Calculated properties

PZT 50/50 [P4mm, no. 99] was studied in DFT-PBEsol, where its lattice constant a equals 5.634 Å, its lattice constant c equals 4.265 Å, its density equals 7.968 g/cm³ and its mean distance to the nearest neighbour equals 2.038 Å.
Within DFT (LDA), GeSi5N8 [Pm, no. 6] (under biaxial strain of -1.6% in the (010) plane) is found to have a lattice constant a of 7.517 Å, a lattice constant b of 2.947 Å, a lattice constant c of 7.540 Å, a density of 3.724 g/cm³, a mean distance to the nearest neighbour of 1.717 Å and a shortest distance from N to its first shell of neighbours of 1.698 Å.
Hf3BC2 [I4/mmm] (at 16 GPa) was studied in DFT-PBE, where its lattice constant a equals 3.257 Å, its lattice constant c equals 13.78 Å, its density equals 12.96 g/cm³, its mean distance to the nearest neighbour equals 2.262 Å, its shortest distance from B to its first shell of neighbours equals 2.303 Å and its longest distance from B to its first shell of neighbours equals 2.336 Å.
Y3TlZnP4 (yttrium thallium zinc phosphide) [P-43m, no. 215] (uniaxial strain ∥ [111]: -1.6%) was studied in DFT-PBE, where its lattice constant a equals 6.474 Å, its density equals 4.044 g/cm³, its mean distance to the nearest neighbour equals 2.634 Å, its shortest distance from Zn to its first shell of neighbours equals 2.495 Å, its longest distance from Zn to its first shell of neighbours equals 2.500 Å and its mean transverse strain equals 0.668 %.
PbNdZnTaO6 [F-43m, no. 216] (under 20 GPa pressure) was studied in DFT-PBE, where its lattice constant a equals 7.790 Å, its density equals 9.746 g/cm³, its mean distance to the nearest neighbour equals 2.103 Å, its shortest distance from O to its first shell of neighbours equals 1.937 Å, its longest distance from O to its first shell of neighbours equals 1.958 Å and its change in volume equals -9.922 %.
Within DFT-PBEsol, Mg3Zn5O8 [P3m1] (+2% biaxial strain in the (11-20) plane) is found to have a lattice constant a of 3.289 Å, a lattice constant c of 21.09 Å, a density of 4.529 g/cm³, a mean distance to the nearest neighbour of 1.984 Å, a shortest distance from Zn to its first shell of neighbours of 1.987 Å and a longest distance from Zn to its first shell of neighbours of 2.001 Å.
Within DFT-PBEsol, SnGe9 (tin germanide) [Imm2, no. 44] is found to have a lattice constant a of 4.081 Å, a lattice constant b of 20.41 Å, a lattice constant c of 5.770 Å, a density of 5.338 g/cm³ and a mean distance to the nearest neighbour of 2.477 Å.
Within DFT-PBEsol, AuIn2 [P-3m1] is found to have a lattice constant a of 3.519 Å, a lattice constant c of 6.318 Å, a density of 10.45 g/cm³ and a mean distance to the nearest neighbour of 2.813 Å. In experiments on AuIn2 (Fm-3m), the density is 10.3 g/cm³.
Within DFT-PBE, alpha-tin (under 3 GPa pressure) is found to have a lattice constant a of 6.498 Å, a density of 5.748 g/cm³, a mean distance to the nearest neighbour of 2.814 Å and a mean distance from the Sn site to its 4 nearest neighbours of 2.814 Å. As measured, Sn (diamond cubic, Fd-3m) at ambient pressure has a = 6.491 Å (phase stable below 13.2 C). As measured, Sn (gray tin, Fd-3m) at ambient pressure has a density of 5.75 g/cm³.
Within DFT-PBE, wurtzite zinc selenide [P63mc, no. 186] (under biaxial strain of -1% in the (0001) plane) is found to have a lattice constant a of 4.010 Å, a lattice constant c of 6.689 Å, a density of 5.148 g/cm³, a mean distance to the nearest neighbour of 2.469 Å, a shortest distance from Zn to its first shell of neighbours of 2.469 Å and a longest distance from Zn to its first shell of neighbours of 2.486 Å. In the lab, unstrained ZnSe (wurtzite, P63mc) shows a = 3.996 Å (298 K) and a density of 5.266 g/cm³.
Within DFT-PBEsol, SnSi4C5 [P3m1, no. 156] (uniaxial strain ∥ [1-100]: +2%) is found to have a lattice constant a of 3.219 Å, a lattice constant c of 13.04 Å, a density of 4.182 g/cm³, a mean distance to the nearest neighbour of 1.905 Å, a shortest distance from Si to its first shell of neighbours of 1.847 Å and a longest distance from Si to its first shell of neighbours of 1.959 Å.
CsRb4Fe3O6 (cesium rubidium iron oxide) [I-42d, no. 122] was studied in PBE+U, where its lattice constant a equals 8.828 Å and its lattice constant c equals 15.34 Å.
Within DFT-PBEsol, SiP2O7 [P63/m] is found to have a lattice constant a of 4.739 Å, a lattice constant c of 12.05 Å, a density of 2.862 g/cm³, a mean distance to the nearest neighbour of 1.550 Å, a shortest distance from O to its first shell of neighbours of 1.521 Å and a longest distance from O to its first shell of neighbours of 1.569 Å. Measurements on SiP2O7 (AIII, monoclinic, P21/c) find a density of 3.046 g/cm³ (single crystal, X-ray density, X-ray diffraction).
LiAgNb2O6 (lithium silver niobium oxide) [R3, no. 146] (under biaxial strain of +2.4% in the (0001) plane) was studied in DFT-PBE, where its lattice constant a equals 5.479 Å, its lattice constant c equals 15.10 Å, its density equals 5.034 g/cm³, its mean distance to the nearest neighbour equals 1.997 Å, its shortest distance from O to its first shell of neighbours equals 1.910 Å and its longest distance from O to its first shell of neighbours equals 1.912 Å.
Within DFT-r2SCAN, La2LuAlO6 (lanthanum lutetium aluminum oxide) [C2/m, no. 12] (uniaxial strain ∥ [001]: +1.6%) is found to have a lattice constant a of 9.739 Å, a lattice constant b of 5.588 Å, a lattice constant c of 5.764 Å, a density of 7.450 g/cm³, a mean distance to the nearest neighbour of 2.049 Å and a shortest distance from O to its first shell of neighbours of 1.920 Å.
intermetallic Be5Pd [F-43m, no. 216] was studied in DFT-PBE, where its lattice constant a equals 5.990 Å, its density equals 4.682 g/cm³, its mean distance to the nearest neighbour equals 2.237 Å, its shortest distance from Be to its first shell of neighbours equals 2.114 Å and its longest distance from Be to its first shell of neighbours equals 2.594 Å. In the lab, Be5Pd (F-43m) shows a = 5.994 Å (face-centred cubic). In the lab, Be5Pd (phase not stated) shows a density of 4.67 g/cm³ (X-ray density).
Within DFT-r2SCAN, HfPtSe2Te2 [P2/m, no. 10] (under 6 GPa pressure) is found to have a lattice constant a of 6.219 Å, a lattice constant b of 3.783 Å, a lattice constant c of 5.908 Å, a density of 9.403 g/cm³, a mean distance to the nearest neighbour of 2.618 Å and a shortest distance from Pt to its first shell of neighbours of 2.521 Å.
Within PBE+D3(BJ), TaMo3Se8 (tantalum molybdenum selenide) [Imm2, no. 44] is found to have a lattice constant a of 3.318 Å, a lattice constant b of 25.21 Å, a lattice constant c of 5.751 Å, a density of 7.598 g/cm³, a mean distance to the nearest neighbour of 2.540 Å and a shortest distance from Ta to its first shell of neighbours of 2.565 Å.
Within DFT-PBE, a 2D sheet of Pt3GeSe4 is found to have a lattice constant a of 6.714 Å, a mean distance to the nearest neighbour of 2.502 Å and a height between the outermost atoms of 2.143 Å.
Within DFT-r2SCAN, Hf3Nb2N5 (hafnium niobium nitride) [R-3m, no. 166] (under 3 GPa pressure) is found to have a lattice constant a of 3.147 Å, a lattice constant c of 38.73 Å, a density of 11.87 g/cm³, a mean distance to the nearest neighbour of 2.222 Å, a shortest distance from N to its first shell of neighbours of 2.202 Å and a longest distance from N to its first shell of neighbours of 2.247 Å.
AgCrOF3 [P21, no. 4] was studied in PBE+U, where its lattice constant a equals 5.513 Å, its lattice constant b equals 4.888 Å, its lattice constant c equals 6.093 Å and its β of the conventional cell equals 104.8 °.
Within DFT-PBEsol, intermetallic Cd5Al3 [Amm2, no. 38] (under biaxial strain of -1% in the (001) plane) is found to have a lattice constant a of 5.133 Å, a lattice constant b of 5.622 Å, a lattice constant c of 10.98 Å, a density of 6.741 g/cm³, a mean distance to the nearest neighbour of 2.785 Å and a shortest distance from Cd to its first shell of neighbours of 2.810 Å.
sodium zinc fluoride [Pnma, no. 62] (under biaxial strain of -1.5% in the (001) plane) was studied in DFT-r2SCAN, where its lattice constant a equals 5.509 Å, its lattice constant b equals 7.590 Å, its lattice constant c equals 5.437 Å, its density equals 4.247 g/cm³, its mean distance to the nearest neighbour equals 2.061 Å and its shortest distance from Na to its first shell of neighbours equals 2.243 Å. Experimentally, NaZnF3 (Pnma) has a = 5.579, b = 7.765, c = 5.409 Å (293 K, diffraction, on the paper's own axes).
Within DFT-PBE, Y2Sc2AlIn3N8 [P2, no. 3] is found to have a lattice constant a of 5.662 Å, a lattice constant b of 6.639 Å, a lattice constant c of 5.682 Å, a density of 6.166 g/cm³, a mean distance to the nearest neighbour of 2.231 Å and a β of the conventional cell of 108.7 °.
Within DFT-PBE, Sr4In2PN [Amm2, no. 38] (uniaxial strain ∥ [100]: +2%) is found to have a lattice constant a of 5.670 Å, a lattice constant b of 3.920 Å, a lattice constant c of 22.16 Å, a density of 4.216 g/cm³, a mean distance to the nearest neighbour of 2.875 Å and a shortest distance from P to its first shell of neighbours of 2.907 Å.
Within DFT-r2SCAN, indium vanadate [Cmmm, no. 65] is found to have a lattice constant a of 6.580 Å, a lattice constant b of 6.822 Å, a lattice constant c of 3.002 Å, a density of 5.662 g/cm³ and a mean distance to the nearest neighbour of 1.904 Å. Experiment gives InVO4 (phase not stated) a density of 4.61 g/cm³ (crystalline phase).
A 2D sheet of BiSbTe3 (uniaxially strained in-plane by +0.75%, normal to a shortest lattice vector) was studied in DFT-PBEsol, where its lattice constant a equals 4.269 Å, its lattice constant b equals 7.494 Å, its mean distance to the nearest neighbour equals 3.020 Å, its height between the outermost atoms equals 7.436 Å, its shortest distance from Te to its first shell of neighbours equals 2.958 Å and its longest distance from Te to its first shell of neighbours equals 3.202 Å.
trigonal cesium antimony chloride [P321, no. 150] (under biaxial strain of -0.75% in the (11-20) plane) was studied in DFT-PBE, where its lattice constant a equals 7.787 Å, its lattice constant c equals 9.417 Å, its density equals 3.206 g/cm³, its mean distance to the nearest neighbour equals 2.864 Å, its shortest distance from Cs to its first shell of neighbours equals 3.792 Å and its longest distance from Cs to its first shell of neighbours equals 4.044 Å. In experiments on unstrained Cs3Sb2Cl9 (P321), a = 7.633, c = 9.345 Å (diffraction).
Within DFT-PBE, monoclinic gallium oxide (under biaxial strain of +1% in the (001) plane) is found to have a lattice constant a of 12.59 Å, a lattice constant b of 3.119 Å, a lattice constant c of 5.854 Å, a density of 5.577 g/cm³, a mean distance to the nearest neighbour of 1.894 Å and a shortest distance from Ga to its first shell of neighbours of 1.861 Å. Experiment gives Ga2O3 (C2/m) a = 4.982, c = 13.433 Å (298 K, on the paper's own axes). Experiment gives unstrained Ga2O3 (β, C2/m) a density of 5.88 g/cm³ (X-ray density).
Sc2GaAlO6 [R3] was studied in DFT-PBEsol, where its lattice constant a equals 5.103 Å, its lattice constant c equals 13.74 Å, its density equals 4.544 g/cm³ and its mean distance to the nearest neighbour equals 1.945 Å.
Within r²SCAN+rVV10, SnCuS2 (tin copper sulfide) [P4mm, no. 99] (under 2 GPa pressure) is found to have a lattice constant a of 4.577 Å, a lattice constant c of 11.68 Å, a density of 5.013 g/cm³, a mean distance to the nearest neighbour of 2.448 Å and a mean distance from the Cu site to its 4 nearest neighbours of 2.312 Å.
Cu4AlGa3O8 [P-3m1] was studied in DFT-PBE, where its lattice constant a equals 2.986 Å, its lattice constant c equals 23.08 Å, its density equals 5.764 g/cm³ and its mean distance to the nearest neighbour equals 1.906 Å.